formula & symmetry & system & method & remark & result & experiment \\
\hline
gray antimony (Sb) & - & - & PBE+D3(BJ) & - & V/N 29.8 Å³/atom & volume = 29.96 Å³/atom (4 K, diffraction) \\
monoclinic TaWGe$_2$Si$_2$ & C2/m & +3% equibiaxial strain in (010), other strain components zero & PBEsol & - & computed band gap E$_g$ 0.00 eV & - \\
trigonal Hf$_3$S$_4$Se$_2$ & P-3m1 & +1.5% equibiaxial strain in (0001), other strain components zero & SevenNet-0+D3(BJ) (machine-learned potential) & - & total energy per atom referenced to zero strain 4.844 meV atom⁻¹; average of the two in-plane principal stresses (tension taken as positive) 2.265 GPa & - \\
vacancy-ordered double perovskite Cs2PtCl6 & Fm-3m & +1% uniaxial strain along [111] & HSE06@PBE & - & computed band gap E$_g$ 3.42 eV & unstrained Cs2PtCl6 (Fm-3m): optical gap = 2.16 eV (powder) \\
rhombohedral Li$_2$GeMoO$_6$ & R-3 & - & MS2 & doubtful & electron band mass 1.17 m₀ & - \\
monoclinic PtSn$_2$Nb$_2$S$_{10}$ & Cm & +1.5% [001]/[010] shear strain & PBE+D3(BJ) & doubtful: the cells may differ in a second way, such as a distortion that only some of them made, so their differences needn't come from the stated change & average nearest-neighbor distance 2.412 Å; distance from S to its farthest first-shell neighbor 2.754 Å & - \\
Ta4Pt3Ni9 & P-6m2 & - & PBE & - & magnetic moment 0.00 μ_B/atom & - \\
orthorhombic AgAu$_2$ & Immm & -4.5% equibiaxial strain in (001), other strain components zero & PBEsol & - & lowest Γ-point phonon frequency excluding acoustic modes (imaginary reported as negative) 89.28 cm^-1 & - \\
tetragonal KSbO$_2$S & P4mm & +6.75% [001]/[110] shear strain & r2SCAN+D3(BJ) & doubtful & N(E) within ~0.2 eV of E$_F$ 0.216 states/eV per atom & - \\
shandite Ni$_3$Pb$_2$S$_2$ & - & -1.5% (0001) biaxial strain & SevenNet-l3i5 (machine-learned potential) & - & total energy per atom referenced to zero strain 1.969 meV atom⁻¹; average of the two in-plane principal stresses (tension taken as positive) -1.151 GPa & - \\
tetragonal SrFe$_2$ZrO$_6$ & P4/mmm & - & HSE06 & - & magnetic moment 1.00 μ_B/atom & - \\
trigonal Y$_2$AuAlSe$_5$ & P3m1 & - & LAK & - & computed band gap E$_g$ 0.00 eV & - \\